Simulation summary

formula	space group	method	result	experiment
Sc2CrAgC	P4/mmm	DFT (r2SCAN)	ε″ (interband, 3 eV) 9.0; ε″ (interband, 5 eV) 6.7	-
Ti₃Pt₂Si₃	Cmcm	DFT (r2SCAN)	ε″ (interband, 3 eV) 15; ε″ (interband, 5 eV) 11	-
Zr₂PdGa₈	P4/mmm	DFT (r2SCAN)	minimum Pd–Ga interatomic distance 2.53 angstrom; dNN(Ga–Ga) 2.82 angstrom; minimum Zr–Ga interatomic distance 2.87 angstrom	-
CsFe₂Se₃	Cmcm	r²SCAN+rVV10	Cs 5p electron count per atom (filled states) 6.0; centre of gravity of the occupied Cs 5p states with respect to the top of the valence band -7.98 eV; Fe 3d electron count per atom (filled states) 6.4; centre of gravity of the occupied Fe 3d states with respect to the top of the valence band -3.09 eV; Se 4p electron count per atom (filled states) 4.8; centre of gravity of the occupied Se 4p states with respect to the top of the valence band -2.50 eV	-
ZrAlSb₂	Amm2	DFT (r2SCAN)	free-carrier plasma energy without interband screening 4.25 eV; lowest of the three principal unscreened plasma energies 1.78 eV; lowest plasmon frequency 16.54 eV; solar-weighted absorptance of an optically thick sample 47 %; T_vis of a 10 nm film 22 %; hyperbolic bandwidth 0.00 eV	-
MnSbSe₄	C2/m	r²SCAN+rVV10	plasma frequency 2.12 eV; root mean square (RMS) electron velocity on the Fermi surface 3.99 ×10⁵ m/s; product of resistivity and mean free path 48.5 ×10⁻¹⁶ Ω m²; ħω_p,min 0.78 eV; plasma frequency along the direction where it is highest 2.97 eV; ρ × λ (best axis) 28.9 ×10⁻¹⁶ Ω m²	-
Ba₂Pd₆SnSb	C2/m	DFT (r2SCAN)	ΔHf -0.67 eV atom⁻¹	-
YCuGa₄	Cmcm	DFT (r2SCAN)	elastic modulus c44 16.2 GPa; elastic modulus c55 48.8 GPa; elastic modulus c66 30.4 GPa	-
2H-carborundum	-	r²SCAN shifted to the HSE06 gap	index of refraction at 589 nm for light polarized perpendicular to the c-axis 2.54; c-axis refractive index at 589 nm 2.61	refractive index 2.648 (at 546.1 nm, in the basal plane, minimum deviation), refractive index 2.7966 (2H, at 435.8 nm, along c, prism)
LuU4O4S5	I4/mmm	DFT (r2SCAN)	main component Vzz of the EFG tensor at Lu -16.0 ×10²¹ V/m²; EFG asymmetry parameter η at the Lu site 0.00; magnitude of CQ(Lu) 1351 MHz; highest nuclear quadrupole resonance frequency of lutetium 290 MHz; main component Vzz of the EFG tensor at O 0.74 ×10²¹ V/m²; EFG asymmetry parameter η at the O site 0.34	-
ZnMnSnF6	P-31c	hybrid DFT (HSE06)	calculated min. direct gap 4.79 eV; bandgap calculated with spin–orbit coupling (SOC) 4.07 eV	-
BaBi(BF₄)F₆	Pnma	hybrid DFT (HSE06)	calculated band gap 4.91 eV	-